Simulation summary

At the DFT-r2SCAN level, monazite-type CaSeO4 shows a calculated band gap of 4.54 eV.

At the r²SCAN+rVV10 level, In3S (space group R-3m) shows a shear modulus μ of 20 GPa and a Young's modulus of 51 GPa.

According to DFT-PBEsol, AlB2-type YB2 (space group P6/mmm) (along: 0 0 1) has a theoretical tensile strength of 38.2 GPa and a strain at ultimate tensile strength (UTS) of 28 %.

According to r²SCAN+rVV10, the (01-18) face of ordered Cd0.5Zn0.5Te0.5Se0.5 (space group No. 160) has a surface energy of 0.46 J/m2.

Measurements on Sc3RhC4 (C2/m) find a volume of 11.55 Å³/atom (diffraction). According to RPBE, Sc3RhC4 (space group No. 12) (compare: mixture) has a volume calculated with the RPBE functional of 11.94 Å3/atom and a ΔE_f (RPBE) of -0.453 eV atom⁻¹.

At the DFT-r2SCAN level, ZrTi2Ge (space group No. 86) shows a ΔE_f of -0.51 eV atom⁻¹.

At the DFT-r2SCAN level, Rb2NaScF6 (space group Fm-3m) shows a density of 3.72 g/cm^3, an energy relative to competing phases of -43 meV per atom and a cohesive energy of 4.78 eV atom⁻¹.

According to r²SCAN+U, RbCrF6 (space group R-3) (remark: the magnetic order is undecided) has a largest atomic magnetic moment of 0.87 Bohr magnetons, a spontaneous magnetization of 0.10 T and an energy advantage of parallel spin alignment over the best alternative arrangement of 0.0 meV per magnetic atom.

At the DFT-r2SCAN level, CoNi3Si4 (space group No. 11) shows a ΔE_f of -0.47 eV atom⁻¹.

At the DFT-r2SCAN level, HfMn2Ga5 (space group I4/mmm) (remark: the magnetic order is undecided) shows a largest atomic magnetic moment of 3.24 Bohr magnetons, a spontaneous magnetization of 0.58 T, a spin polarization ratio at the Fermi energy (absolute value) of 23 % and an energy advantage of parallel spin alignment over the best alternative arrangement of 2 meV per magnetic atom.

According to DFT-r2SCAN, high-temperature LaIr2Si2 has a shear modulus μ of 70 GPa and a Young's modulus of 186 GPa.

As measured, MoS2 (P63/mmc) has a bulk modulus of 53.4 GPa (powder, energy-dispersive synchrotron XRD in a diamond anvil cell). According to r²SCAN+rVV10, 2H-MoS2 has a compression modulus of 55 GPa.

At the DFT-r2SCAN level, ordered TiIn0.8Ga0.2 (space group No. 123) shows a volume per atom of 18.4 Å3/atom.

According to DFT-HSE06, Sr2O(CN2) (space group No. 15) has a calculated band gap of 4.44 eV.

According to DFT-HSE06, Ag3AsS4 (space group No. 121) has a calculated minimum direct band gap of 1.63 eV, a calculated E_gap with SO coupling of 1.57 eV, a density of 4.73 g/cm^3 and an energy relative to competing phases of 11 meV per atom.

At the r²SCAN+rVV10 level, the (210) face of ZnAs2 (space group No. 14) shows a surface energy of 0.64 J/m2.

Experiment gives Rb3BS3 (P21/c) a volume of 29.69 Å³/atom (diffraction). According to r²SCAN+rVV10, Rb3BS3 (space group No. 14) has a volume per atom of 29.0 Å3/atom.

At the r²SCAN+rVV10 level, LiAu4F5 (space group No. 79) shows a volume per atom of 12.9 Å3/atom.

At the DFT-r2SCAN level, the (10-10) face of Sc3Ir2In3 (space group No. 189) shows a work function Φ of 3.92 eV.

At the AFQMC on cohesion (against r²SCAN+rVV10) level, Sr4SbAsO (space group No. 107) shows an AFQMC correction to the cohesive energy of -0.27 eV atom⁻¹.

According to DFT-r2SCAN, ErMnO3 (space group No. 62) (remark: 4f moments left out) has a magnetisation with non-collinear order allowed of 0.00 T and a net magnetisation per magnetic atom with non-collinear spins allowed of 0.00 Bohr magnetons.

At the r²SCAN+rVV10 level, Ga4GeSb2Te (space group No. 121) shows a compression modulus of 55 GPa.

At the G0W0 with the Wannier-Mott model (from r²SCAN) level, CdAlSbTe (space group No. 160) (remark: with the binding by the Wannier-Mott model) shows a calculated optical energy gap from BSE on top of G0W0 of 1.92 eV and a lowest zero-momentum exciton energy E_X (G0W0/BSE) of 1.92 eV.

At the r²SCAN+DMFT at 600 K with J = 0.2 eV level, Bi5Ru2O12 (space group No. 12) (j: 0.2, double counting: following, bands: r2scan, kelvin: 600) shows a magnetic-ion contribution to the states at the poorer edge of the DMFT gap (0 if there is no gap or a wide band sets it) of 0.00 %.